Simulation summary

Ga2 In1 S3 (C2/c) by hybrid DFT (HSE06) => theoretical Eg (direct) 2.34 eV, theoretical energy gap including spin-orbit interaction 2.30 eV
O5 Ta1 V1 (Pnma) by hybrid DFT (HSE06) => theoretical Eg (direct) 3.58 eV, theoretical energy gap including spin-orbit interaction 3.54 eV
Na2Ge2O5 (P21/c) by hybrid DFT (HSE06) => theoretical Eg (direct) 4.94 eV, theoretical energy gap including spin-orbit interaction 4.94 eV, calculated density 3.47 g/cm³, energy above the convex hull of competing phases 11 meV atom⁻¹
NaAlTe2 (I-42d) by hybrid DFT (HSE06) => theoretical Eg (direct) 3.09 eV, theoretical energy gap including spin-orbit interaction 2.91 eV
Cd1 Ge1 Li2 O4 (P21) by HSEsol => theoretical Eg (direct) 4.08 eV, calculated density 4.70 g/cm³, energy above the convex hull of competing phases 31 meV atom⁻¹
Ca1 O4 Sc2 (Fd-3m) by hybrid DFT (HSE06) => theoretical Eg (direct) 5.80 eV
Ge1 Hg1 S4 Zn1 (I-4) by HSE06+D3 => theoretical Eg (direct) 2.59 eV, theoretical energy gap including spin-orbit interaction 2.57 eV, calculated density 5.19 g/cm³, energy above the convex hull of competing phases 2 meV atom⁻¹
orthorhombic SnWO4 by hybrid DFT (HSE06) => theoretical Eg (direct) 2.15 eV, theoretical energy gap including spin-orbit interaction 2.05 eV [observed: band gap 1.7 eV (α, orthorhombic); SnWO4 (β, cubic, P213): band gap 2.6 eV]
Ba1 La1 O6 Ta1 Zn1 (Pc) by hybrid DFT (HSE06) => theoretical Eg (direct) 5.58 eV, theoretical energy gap including spin-orbit interaction 5.50 eV, calculated density 7.73 g/cm³, energy above the convex hull of competing phases 47 meV atom⁻¹
La2 O7 S1 Sc2 Sr2 (Cmmm) by hybrid DFT (HSE06) => theoretical Eg (direct) 4.39 eV
Cd1 S1 Se1 Zn1 (R3m) by hybrid DFT (HSE06) => theoretical Eg (direct) 1.63 eV [observed: Cd0.5Zn0.5S0.5Se0.5 (wurtzite, P63mc): band gap 2.43 eV (film, 300 K, optical transmission)]
Al1 Ca2 Nb1 O6 (R3) by hybrid DFT (HSE06) => theoretical Eg (direct) 5.47 eV